DFT results

formula  space group  system  theory  remark  result  experiment
AuPF6  F-43m  -  DFT-PBEsol  -  computed minimum direct band gap 1.634 eV  -
MoZr<sub>2</sub>Mg  No. 123  uniaxial [001] strain of +2.25%  r2SCAN+rVV10  -  cell volume per atom 21 A^3/atom  -
CuAuPtSc  No. 47  (001) plane strained biaxially by +0.75%  MS1  -  density of states within about 0.2 eV of the Fermi energy 0.469 states/eV per atom; mean Fermi velocity ⟨v<sub>F</sub>⟩ 5.145 10⁵ m/s; energy relative to the unstrained structure 0.629 meV per atom; mean in-plane stress σ<sub>∥</sub> (positive = tensile) 1.321 GPa  -
Zn2CrAl3O8  R-3m  -  DFT-PBEsol  -  largest atomic spin magnetic moment 2.799 Bohr magnetons  -
Nb<sub>3</sub>B<sub>4</sub>  No. 71  uniaxial [100] strain of +2.4%  PET-OMat-S (machine-learned potential)  -  cell volume per atom 11 A^3/atom  unstrained Nb3B4 (Immm): volume 10.97 Å³/atom (diffraction)
AgLa<sub>2</sub>P<sub>2</sub>O  No. 12  -  SevenNet-0 (machine-learned potential)  -  cell volume per atom 21 A^3/atom  -
C<sub>10</sub>H<sub>4</sub>F<sub>2</sub>O<sub>2</sub>Te  No. 62  -  DFT-PBEsol  -  computed band gap E<sub>g</sub> 2.7 eV  -
AlCd<sub>3</sub>Pt<sub>4</sub>  No. 139  -  DFT-HSE06  -  computed band gap E<sub>g</sub> 0.0 eV  -
C<sub>22</sub>H<sub>12</sub>N<sub>2</sub>O<sub>2</sub>S  No. 2  -  rVV10  without LO-TO splitting  highest Γ-point phonon frequency 3179 cm^-1  -
TaWIrCo5  Amm2  -  RPA@r2SCAN  -  heat of formation -0.1 eV per atom  -
Ni13CoIr2  P4/mmm  -  DFT-r2SCAN  without LO-TO splitting  highest Γ-point phonon frequency 308 cm^-1  -
CO<sub>2</sub>  No. 136  -  r2SCAN+rVV10  doubtful: it includes the strain energy of another functional's geometry  ΔE (vs. Pa-3 phase) 8.45 meV per atom  -